Compound	Symmetry	Case	Method	Remark	Result	experiment
F₂HfTe	P4/mmm	+2% equibiaxial strain in (001)	PBEsol	doubtful	lattice parameter a 4.186 Å; smallest first-neighbour distance of hafnium 2.093 Å; longest Hf bond length in the first coordination shell 2.093 Å	-
Bi2GaInS6	P-6m2	+3% uniaxial strain along [0001]	PBEsol	-	lattice parameter a 4.205 Å; c lattice constant 16.02 Å; mass density 5.381 g/cm^3; mean nearest-neighbour (NN) spacing 2.558 Å; smallest first-neighbour distance of indium 2.428 Å; longest In bond length in the first coordination shell 2.666 Å	-
Se	C2/m	external pressure of 4.5 GPa	PBE	-	lattice parameter a 6.649 Å; cell length b 3.760 Å; c lattice constant 5.162 Å; mass density 6.098 g/cm^3; mean nearest-neighbour (NN) spacing 2.658 Å; shortest Se–X distance (X any atom) 2.645 Å	Se (metallic, P3121) at ambient pressure: density = 4.79 g/cm³ (298 K)
beta-N₄Sn₃	P6₃/m	-	r2SCAN	-	lattice parameter a 8.856 Å; c lattice constant 3.439 Å; mass density 5.859 g/cm^3; mean nearest-neighbour (NN) spacing 2.032 Å; smallest first-neighbour distance of nitrogen 2.028 Å; longest N bond length in the first coordination shell 2.058 Å	N4Sn3 (γ, spinel, Fd-3m): density = 7.42 g/cm³
SSeW	P-6m2	+2% equibiaxial strain in (0001)	PBE+D3(BJ)	-	lattice parameter a 3.277 Å; c lattice constant 12.37 Å; mass density 8.516 g/cm^3; mean nearest-neighbour (NN) spacing 2.484 Å; smallest first-neighbour distance of selenium 2.533 Å; longest Se bond length in the first coordination shell 2.533 Å	-
lithium manganese silver oxide (Li₃Mn₃AgO₆)	P1	-	PBE+U	-	lattice parameter a 7.024 Å; cell length b 7.033 Å; c lattice constant 7.705 Å	-
potassium tantalum niobium oxide (K₃TaNb₂O₉)	Cmmm	-0.8% equibiaxial strain in (001)	PBEsol	-	lattice parameter a 5.594 Å; cell length b 16.78 Å; c lattice constant 3.999 Å; mass density 5.555 g/cm^3; mean nearest-neighbour (NN) spacing 2.144 Å; smallest first-neighbour distance of niobium 1.976 Å	-
ordered WS₀.₅Se₁.₅	P3m1	-	PBE+D3(BJ)	-	lattice parameter a 3.247 Å; c lattice constant 12.62 Å; mass density 9.170 g/cm^3; mean nearest-neighbour (NN) spacing 2.494 Å	-
trigonal Te	P3₂21	under uniaxial strain of -4.5% in the [1-100] direction	PBE+D3(BJ)	-	lattice parameter a 4.184 Å; c lattice constant 6.041 Å; mass density 6.740 g/cm^3; mean nearest-neighbour (NN) spacing 2.918 Å; smallest first-neighbour distance of tellurium 2.918 Å; longest Te bond length in the first coordination shell 2.929 Å	unstrained Te (hexagonal (A8), P3121): a = 4.457, c = 5.929 Å (293 K); unstrained Te (hexagonal-rhombohedral, metallic, P3121): density = 6.24 g/cm³
Ta3Hf4TiSi8	Pmm2	-	PBE	-	lattice parameter a 3.673 Å; cell length b 7.555 Å; c lattice constant 9.713 Å; mass density 9.423 g/cm^3; mean nearest-neighbour (NN) spacing 2.638 Å	-
hexagonal MnCoGe	P63/mmc	+0.8% biaxial strain in the (0001) plane	PBE	-	lattice parameter a 4.113 Å; c lattice constant 5.102 Å; mass density 8.287 g/cm^3; mean nearest-neighbour (NN) spacing 2.433 Å; smallest first-neighbour distance of manganese 2.551 Å; longest Mn bond length in the first coordination shell 2.695 Å	MnCoGe (hexagonal Ni2In-type, P63/mmc): a = 4.087, c = 5.316 Å (X-ray diffraction)
MgSnGe2Sb4	Cm	-1.5% uniaxial strain along [010]	r2SCAN	-	lattice parameter a 11.56 Å; cell length b 6.142 Å; c lattice constant 8.189 Å; mass density 6.115 g/cm^3; mean nearest-neighbour (NN) spacing 2.863 Å; smallest first-neighbour distance of magnesium 2.928 Å	-
ordered W₀.₅Mo₀.₅S₁.₇₅Se₀.₂₅	Pm	-	PBE+D3(BJ)	-	lattice parameter a 5.483 Å; cell length b 3.168 Å; c lattice constant 12.20 Å; mass density 6.759 g/cm^3; mean nearest-neighbour (NN) spacing 2.411 Å; β (conventional cell) 90.05 degrees	-
BInN₂	P3m1	external pressure of 4 GPa	PBEsol	-	lattice parameter a 3.006 Å; c lattice constant 5.169 Å; mass density 6.310 g/cm^3; mean nearest-neighbour (NN) spacing 1.692 Å; mean bond length between the In site and its 4 nearest neighbours 2.063 Å	-
lead oxide (PbO)	Pmn2₁	+0.8% equibiaxial strain in (010)	rev-vdW-DF2	-	lattice parameter a 3.557 Å; cell length b 6.020 Å; c lattice constant 3.599 Å; mass density 9.619 g/cm^3; mean nearest-neighbour (NN) spacing 2.249 Å; smallest first-neighbour distance of lead 2.249 Å	unstrained PbO (red, P4/nmm): density = 9350 kg/m³ (298 K)
FeOF	P42/m	-	PBE+U	-	lattice parameter a 6.652 Å; c lattice constant 3.067 Å	-